Calculated properties

Calculations on Ti2Si (space group #140) with DFT (PBEsol) yield a V/N of 15.1 A^3/atom.
Calculations on Ti2GeC (space group R-3m) with r2SCAN+D3(BJ)-ATM yield a V/N of 13.3 A^3/atom.
Calculations on SrCO3 (space group #160) with MACE-MPA-0 (machine-learned potential) yield a V/N of 13.7 A^3/atom. In the lab, SrCO3 (Pnma) shows a volume of 12.84 Å³/atom (diffraction).
Calculations on AlB2-type TaB2 with hybrid DFT (HSE06) yield a V/N of 9.1 A^3/atom. Experiment gives it a volume of 8.98 Å³/atom (diffraction).
Calculations on Al3N2As (space group #186) with DFT (PBEsol) yield a V/N of 13.8 A^3/atom.
With rVV10, we obtain for Hf4Si2AsPTe4 (space group I-42m) a V/N of 23.4 A^3/atom.
Calculations on Ge4RuP4 (space group P1) (+1.5% biaxial strain in the (001) plane) with hybrid DFT (HSE06) yield a V/N of 18.4 A^3/atom.
With DFT (r2SCAN), we obtain for LaAgO (space group #129) a V/N of 21.4 A^3/atom.
Calculations on TiMo3S6Te2 (space group #156) (-1.5% equibiaxial strain in (0001)) with r2SCAN+D3(BJ) yield a V/N of 19.5 A^3/atom.
With hybrid DFT (HSE06), we obtain for NbV3Ni4 (space group I4mm) a V/N of 12.3 A^3/atom.
With DFT (LDA), we obtain for CaZrCo2 (space group #123) a V/N of 16.2 A^3/atom.
With DFT (PBEsol), we obtain for MgZr3 (space group I4/mmm) (-0.75% biaxial strain in the (001) plane) a V/N of 21.4 A^3/atom.
With PET-MAD-S 1.6 (machine-learned potential), we obtain for ScSeF (space group #63) a V/N of 18.4 A^3/atom.
Calculations on Zn2HgSe3 (space group #24) with hybrid DFT (HSE06) yield a V/N of 22.5 A^3/atom.
Calculations on ordered Mg0.4Cd0.4Hg0.2Te (space group #160) with AM05 yield a V/N of 34.7 A^3/atom.
Calculations on Ni4AuSn3 (space group #123) with DFT (r2SCAN) yield a V/N of 15.0 A^3/atom.
Calculations on VFeP (space group #194) with DFT (r2SCAN) yield a V/N of 11.1 A^3/atom.
With DFT (r2SCAN), we obtain for MoZnAl2 (space group #139) a V/N of 14.6 A^3/atom.
Calculations on Sr2Se3 (space group #109) (at a pressure of 4 GPa) with hybrid DFT (HSE06) yield a V/N of 26.0 A^3/atom.
With r2SCAN+rVV10+SOC, we obtain for BaMgTl2Cl6 (space group #148) a V/N of 29.8 A^3/atom.
With PET-MAD-S 1.6 (machine-learned potential), we obtain for Ba2Ga (space group #139) a V/N of 43.3 A^3/atom.
Calculations on ordered AgBr0.2I0.8 (space group #139) (+1% equibiaxial strain in (110)) with DFT (r2SCAN) yield a V/N of 28.2 A^3/atom.
With DFT (LDA), we obtain for PbAt2 (space group #186) (ε_[11-20] = +2.4%, uniaxial) a V/N of 41.9 A^3/atom.
Calculations on CsRbKAt3 (space group #12) with N12 yield a V/N of 55.7 A^3/atom.